Calculated properties

- PbGe2Cl6 (C2/m), [100] axis strained uniaxially by -3%: PBE0 computed min. direct gap 4.454 eV
- Hf3PtS4Te4 (P2/m), +2% biaxial strain in the (100) plane: rev-vdW-DF2 electronic density of states near the Fermi level (within about 0.4 eV) 0.315 states/eV per atom, E_strain 6.320 meV per atom, avg. in-plane stress (+ = tension) 1.974 GPa
- In7PAs4Sb2 (R3m), (10-10) in-plane biaxial strain of +4.5%: DFT-LDA computed bandgap 0.00 eV
- In4NiLa2Ge2 (I4/mmm): DFT (PBEsol) enthalpy of formation -0.51 eV per atom
- Al2Ir3Sr (P6/mmm): SevenNet-0 (machine-learned potential) bulk modulus 115 GPa
- Pt10Mg2As3P (C2): DFT (PBEsol) volumetric mass density 14.50 g/cm^3, average nearest-neighbour interatomic distance 2.414 Å, unit-cell parameter a 8.274 Å, lattice parameter b 10.08 Å, c-axis lattice parameter 6.796 Å, β angle of the conventional unit cell 114.3 °
- WHf6Si (Pm-3): r2SCAN meta-GGA volumetric mass density 13.40 g/cm^3, average nearest-neighbour interatomic distance 2.773 Å, unit-cell parameter a 5.417 Å, average distance from the Hf site to its 14 nearest neighbors 3.148 Å
- TaCoNiAl5 (Pmm2): SOGGA11 mean atomic volume 14.6 Å³ per atom
- PdW (P4/nmm): PET-MAD-S 1.6 (machine-learned potential) c44 80.35 GPa, VRH Poisson's ratio 0.365
- C5H10N2O5 (C2/c): rVV10 shortest N nearest-neighbour distance 1.021 Å, longest N–neighbour distance in the first coordination sphere 1.027 Å
- BaNb2O6 (Pmma), +2.4% biaxial strain in the (001) plane: B3LYP computed min. direct gap 4.053 eV [expt.: unstrained BaNb2O6 (C2221): band gap = 3.84 eV (powder, diffuse reflectance)]
- tantala (P-1): rev-vdW-DF2 computed min. direct gap 3.564 eV [expt.: Ta2O5 (Amm2): band gap = 4.0 eV (powder, diffuse reflectance)]
- Pd4Mo (I4/mmm): HSE06 hybrid DFT electronic density of states near the Fermi level (within about 0.2 eV) 0.623 states/eV per atom
- CrTiN (P4/nmm): HSE03 bulk modulus 290 GPa
- PdNiK4Se4 (C2/m): MACE-MPA-0 (machine-learned potential) (remark: without LO-TO splitting) highest-frequency Γ mode without LO–TO splitting 261 cm⁻¹
- Cu4ZnCdGe2S2Se6 (Cm), at 1.5 GPa: CHGNet 0.3.0 (machine-learned potential) mean atomic volume 21.7 Å³ per atom
- GaHg2AgSe3S (Cm): r2SCAN meta-GGA unit-cell parameter a 8.528 Å, lattice parameter b 8.526 Å, c-axis lattice parameter 7.144 Å, volumetric mass density 6.695 g/cm^3, average nearest-neighbour interatomic distance 2.448 Å, β angle of the conventional unit cell 125.9 °
- ordered Mg0.4Zn0.6S (Imm2): DFT (PBEsol) mh* (harmonic average over directions) 0.512 m_0
- Ti2RuCoSb2 (R3m): HSE06 hybrid DFT computed bandgap 0.00 eV
- PdK2S2 (Cmc21): r2SCAN meta-GGA bulk modulus 37 GPa
- SrPO3 (I4/mmm): DFT (PBEsol) imaginary refractive index (193 nm) 0.304
- ordered SnS0.5Se1.5 (C2/m), ordered, space group C2/m, 46% unlike pairs: v2-sregTM computed bandgap 1.72 eV
- Na2InH5 (P4/mmm): DFT (PBEsol) (remark: doubtful) mean high-frequency relative permittivity 3.889, long-wavelength index of refraction (isotropic average) 1.972
- GaPt6Sc (P4/mmm): r2SCAN+SOC mean atomic volume 15.3 Å³ per atom